DFT results

MACE-MPA-0 (machine-learned potential) run on Zr3O (R-3c) finished: atomic volume = 19 Å³/atom [experiment: volume = 17.83 Å³/atom (diffraction)]
PBE run on PZT 50/50 (Pb2ZrTiO6) (I4mm), -2.4% biaxial strain parallel to (001) finished: atomic volume = 14 Å³/atom
PBEsol run on MnCoPdNi (Pmm2), +2% biaxial strain in the (010) plane finished: electronic density of states near the Fermi level (within about 0.2 eV) = 0.865 states/eV per atom, mean carrier speed at the Fermi energy = 2.562 10⁵ m/s, spin polarization around the Fermi energy = -50.35 %, largest atomic spin magnetic moment = 3.383 μ_B, strain energy = 5.786 meV atom⁻¹, average in-plane normal stress (+ tensile, − compressive) = 3.534 GPa
AM05 run on Zr3Mn3Bi2 (R32), spins ferromagnetic finished: magnetization M = 0.8 μB per atom
PET-MAD-S 1.6 (machine-learned potential) run on In4GaP3Sb2 (R3m) finished: single-crystal elastic constant C44 = 24.31 GPa, isotropic Poisson ratio (VRH) = 0.295, estimated Vickers hardness (empirical correlation) = 3.843 GPa, aggregate compressional wave velocity VP = 4.142 km s⁻¹, isotropic aggregate VS = 2.232 km s⁻¹, elastic-constant Debye temperature TD = 243.9 K
HSE06@PBE run on Pd3Nb2Se8 (Pbam), +2% biaxial (001) strain at constant perpendicular cell length finished: computed Eg^dir = 1.243 eV
PBEsol run on Ba2ScSbO6 (P4/mmm) (remark: doubtful) finished: hole effective mass (harmonic mean over directions) = 1.621 mₑ
RPBE+D3 run on lithium bismuthate (LiBiO3) (R-3c) finished: computed Eg^dir = 0.751 eV [experiment: LiBiO3 (Pccn): band gap = 1.63 eV]
PBEsol run on Sn2SiGeSe8 (P-1), external pressure of 1 GPa finished: distance from selenium to the furthest atom in its first coordination sphere = 2.993 Å, ΔV/V = -1.999 %
optB88-vdW run on YGaN2 (R-3m) finished: hole effective mass (harmonic mean over directions) = 0.680 mₑ
PBE run on PtNiSi2 (Pmc21) finished: electronic density of states near the Fermi level (within about 0.4 eV) = 0.264 states/eV per atom
PBEsol run on Sr2BN2I (R-3m) finished: single-crystal elastic constant C33 = 72.74 GPa, single-crystal elastic constant C44 = 10.36 GPa, isotropic Poisson ratio (VRH) = 0.344, aggregate compressional wave velocity VP = 4.052 km s⁻¹, isotropic aggregate VS = 1.979 km s⁻¹, elastic-constant Debye temperature TD = 233.5 K
PET-OMAD-S (machine-learned potential) run on Ta3CN2 (C2/m), under uniaxial strain of +0.5% in the [100] direction finished: atomic volume = 11 Å³/atom
BLYP run on vanadium(III) oxybromide (VOBr), free-standing 2D crystal, biaxially strained in plane by -0.75% finished: electronic density of states near the Fermi level (within about 0.2 eV) = 0.829 states/eV per atom, spin polarization around the Fermi energy = 100 %, largest atomic spin magnetic moment = 1.869 μ_B
PBEsol run on pyrochlore cadmium osmate, under uniaxial strain of -3% in the [111] direction finished: computed Eg = 0.0 eV [experiment: unstrained Cd2Os2O7 (pyrochlore, Fd-3m): band gap = 0.08 eV (resistivity)]
PET-OMAD-S (machine-learned potential) run on cubic niobium nitride, external pressure of 12 GPa finished: atomic volume = 10 Å³/atom [experiment: NbN (Fm-3m) at ambient pressure: volume = 10.52 Å³/atom (diffraction)]
PBEsol run on MoCo (Pm-3m) (remark: not the ground state) finished: atomic volume = 13 Å³/atom
PW91 run on GaBP2 (P3m1), -1% biaxial strain in the (0001) plane finished: computed Eg = 0.2 eV
SevenNet-l3i5 (machine-learned potential) run on SiNb2N3 (P-3m1), -1.2% biaxial strain in the (0001) plane finished: atomic volume = 10 Å³/atom
PBE run on IrCo2PdSi8 (P4/mmm) finished: electronic density of states near the Fermi level (within about 0.4 eV) = 0.283 states/eV per atom
PBEsol run on ZrMoC2 (R-3m), external pressure of 9 GPa finished: electronic density of states near the Fermi level (within about 0.2 eV) = 0.309 states/eV per atom, mean carrier speed at the Fermi energy = 5.186 10⁵ m/s
r2SCAN run on Pb6SeTe5 (P-3m1) finished: atomic volume = 34 Å³/atom
PW91 run on TaZrTe4 (P2/m) finished: electronic density of states near the Fermi level (within about 0.2 eV) = 0.539 states/eV per atom
PBE run on Ba2AsNbO6 (P4/mmm), lattice fixed to that of Ba2SbNbO6 finished: computed Eg = 0.0 eV
revTPSS run on Ga2CS (P3m1) finished: computed Eg = 1.2 eV
AM05 run on BeCd2HgTe4 (Pm), +1.5% biaxial strain parallel to (010) finished: hole effective mass (harmonic mean over directions) = 0.142 mₑ
WC run on germanium monosulfide (GeS), free-standing 2D crystal finished: hole effective mass (harmonic mean over directions) = 0.200 mₑ
r2SCAN run on Al4NP3 (R3m) finished: atomic volume = 18 Å³/atom
AM05 run on 4H-silver, initially P63/mmc finished: electronic density of states near the Fermi level (within about 0.2 eV) = 0.273 states/eV per atom, structural energy difference relative to the R-3m form = -1.61 meV atom⁻¹
PBE run on Li2NiZrS4 (P2/m) (remark: doubtful: it includes the strain energy of another functional's geometry) finished: enthalpy of formation = -1.1 eV atom⁻¹
optB88-vdW run on Fe2GaAs (P21), +1% biaxial strain in the (001) plane finished: electronic density of states near the Fermi level (within about 0.2 eV) = 1.049 states/eV per atom
LDA run on Cs2Zn3N2S (P6/mmm) finished: enthalpy of formation = -0.2 eV atom⁻¹